Compound	Space group	Case	Theory	Remark	Result	experiment
wurtzite AlN	P63mc	(10-10) surface, 10.8 Å film	PBE+D3(BJ)	doubtful: it includes the strain energy of another functional's geometry	surface energy σ 2.6 J/m²	-
TlMo₃Te₃	P6₃/m, #176	-	DFT (PBEsol)	-	volume 25 Å³ per atom	volume = 25.20 Å³/atom (diffraction)